Computed values

In the lab, GeO2 (P42/mnm) shows a volume of 9.20 Å³/atom (diffraction). MACE-MPA-0 (machine-learned potential) gives alpha-PbO2-type GeO₂ a volume of 9.6 Å³ per atom.

r²SCAN+D3(BJ) gives monoclinic GeTe₂ [P2₁/c, monoclinic] (at the lattice parameters of SiTe₂) a mean distance to the nearest neighbour of 2.590 Å and a mean distance from the Ge site to its 4 nearest neighbours of 2.596 Å.

r2SCAN predicts that monoclinic ZnGa₂SeS₃ [Cm, monoclinic] has a formation energy of -0.86 eV per atom.

evGW@r²SCAN predicts that monoclinic AlSiTe₃ [C2/m, monoclinic] (biaxially strained by +1% in the (001) plane) has a calculated band gap of 1.94 eV.

r2SCAN predicts that tetragonal Cd₃WN₄ [I4̄2m, tetragonal] has a lowest optical phonon at the zone centre (negative if imaginary) of 89.64 cm⁻¹.

r2SCAN gives monoclinic ordered In₀.₂₅Ga₀.₂₅Al₀.₅Sb₀.₂₅As₀.₇₅ [Cm, monoclinic] a density of 4.730 g/cm³, a mean distance to the nearest neighbour of 2.502 Å, a lattice constant a of 13.76 Å, a lattice constant b of 4.175 Å, a lattice constant c of 7.258 Å and a β of the conventional cell of 99.95 °.

r2SCAN predicts that RbLi5H4At2 [C222] has a formation energy of -0.62 eV per atom.

PBEsol predicts that Ti6PtAl2 [P-62m] has a volume of 16.4 Å³ per atom.

r2SCAN predicts that orthorhombic Sc₂SnO₅ [Cmc2₁, orthorhombic] has a volume of 11.8 Å³ per atom.

Experimentally, unstrained CdTiO3 (Pnma) has a band gap of 2.8 eV (powder, diffuse reflectance). HSE06 gives orthorhombic CdTiO₃ [Cmc2₁, orthorhombic] (at the lattice parameters of ZnTiO₃) a calculated smallest direct gap of 3.888 eV.

HSE06 gives monoclinic TiNbRu₄Rh₂Al₄ [C2/m, monoclinic] a formation energy of -1.03 eV per atom.

PBEsol gives rhombohedral CdAlAsSe [R3m, rhombohedral] a volume of 25.2 Å³ per atom.

PBEsol gives orthorhombic ordered Sc₀.₂₅Ga₀.₂₅Al₀.₅N [Cmmm, orthorhombic] a formation energy of -1.14 eV per atom.

PBEsol predicts that cubic IrSb₂ [Fm3̄m, cubic] has a phonon-limited resistivity at 300 K of 15.6 μΩ cm.

r2SCAN gives monoclinic Pb₃SnSe₄ [C2/m, monoclinic] a mean distance from the Se site to its 6 nearest neighbours of 3.070 Å.

rVV10 gives 1T-TaSe₂ (uniaxial [11̄00] strain of +2%) (remark: without LO-TO splitting) a highest zone-center phonon of 246 cm⁻¹.